## Zr5Sb3Se [P63/mcm], neutral Zr vacancy (5-fold site), 36-atom cell
OFR2 results
DOS within ~0.4 eV of EF: 0.602 states/eV per atom

## alpha-lithium gallium oxide
GGA-PBEsol results
lattice parameter a: 2.916 Å
unit-cell parameter c: 14.43 Å
density: 5.094 g/cm3
average nearest-neighbor distance: 2.038 Å
mean interatomic distance between gallium and its 6 nearest neighbouring atoms: 2.004 Å
expt.: a = 2.911, c = 14.466 Å (powder); LiGaO2 (orthorhombic, class 2mm, Pna21): density = 4.19 g/cm³

## La2ScFeO6 [P-1], neutral O interstitial, 30-atom cell, from the pure elements
r²SCAN results
remark: not the ground state; doubtful: it includes the strain energy of another functional's geometry
energy of formation: 1.4 eV

## BaScO3 [Pm-3m], Sn substituting for Sc, 1 in 8
r²SCAN results
lattice parameter a: 4.171 Å
average distance from the impurity site to the 6 nearest atoms: 2.061 Å
per-atom volume change ΔV/V0: -0.288 %

## (0001) hexagonal lanthanum(III) bromide surface, film thickness 6.7 Å
GGA-PBEsol results
conduction band minimum below the vacuum level: 3.6 eV

## K2H6SnO6 [R-3], neutral vacancy on the Sn sublattice, 60-atom cell, μi = μi(pure element)
PET-OMat-S (machine-learned potential) results
energy of formation: 7.9 eV

## Ca3Ir4Ge4 [I-43m]
GGA-PBEsol results
DOS within ~0.4 eV of EF: 0.423 states/eV per atom

## Fe2Rh6B [Fm-3m], (111) surface, 13.4 Å film
r²SCAN results
surface energy per unit area: 2.2 J/m²

## Cd6SSe2Te3 [Pmm2]
r²SCAN results
lattice parameter a: 4.469 Å
b-axis length: 13.41 Å
unit-cell parameter c: 6.266 Å

## (001) HfMn4P2 surface [P42/mnm], film thickness 9.0 Å
HSEsol results
DOS within ~0.2 eV of EF: 0.431 states/eV per atom

## (010) barium manganese fluoride surface [Cmc21], film thickness 15.1 Å
r²SCAN results
remark: not the ground state
largest local magnetic moment (spin contribution): 4.367 μ_B

## Mg3BeC2 [Pn-3m]
GGA-PBEsol results
conduction-band effective mass: 0.26 m₀

## Sc2IrAl [Fm-3m]
r2SCAN+SOC results
DOS within ~0.4 eV of EF: 0.349 states/eV per atom

## FePd9Ag2 [P4/mmm], neutral H interstitial, 24-atom cell
GGA-PBEsol results
largest atomic shift in the host crystal: 0.028 Å

## Cu3TaNbO8 [P1]
SevenNet-0 (machine-learned potential) results
remark: not the ground state
V/N: 12 Å^3/atom

## (110) Cu2HgGeS2Te2 surface [Fmm2], film thickness 5.8 Å
SG4 results
conduction band minimum below the vacuum level: 4.9 eV

## willemite-type zinc germanate
GGA-PBEsol results
V/N: 13 Å^3/atom
expt.: volume = 13.41 Å³/atom (diffraction)

## PtNi3 [I4/mmm], neutral vacancy on the Pt sublattice, supercell size: 32 atoms, chemical potential limit: Ni-rich
r²SCAN results
energy of formation: 1.8 eV

## (11-20) KBiSeTe surface [R3m], film thickness 4.4 Å
HSE results
surface energy per unit area: 0.2 J/m²

## Ge3Si6C [Imm2], neutral vacancy on the Ge sublattice (site 3 of 3), 50-site supercell
r²SCAN results
remark: doubtful: the average over energy may be far from the value at the Fermi level itself, and can even change the other way
DOS within ~0.4 eV of EF: 0.048 states/eV per atom

## NaAg3ZrSeS3 [R3m]
MACE-MPA-0 (machine-learned potential) results
V/N: 27 Å^3/atom

## (100) Pd2PtGe2 surface [Cmc21], film thickness 7.6 Å
HSE results
remark: doubtful: it includes the strain energy of another functional's geometry
surface energy per unit area: 1.2 J/m²

## InBiTe2 [R3m], (11-20) surface, 8.8 Å film
DFT-LDA results
ionisation energy: 4.7 eV

## SrIr2B2 [Fddd], Al substituting for B, 1 in 12
GGA-PBEsol results
DOS within ~0.4 eV of EF: 0.204 states/eV per atom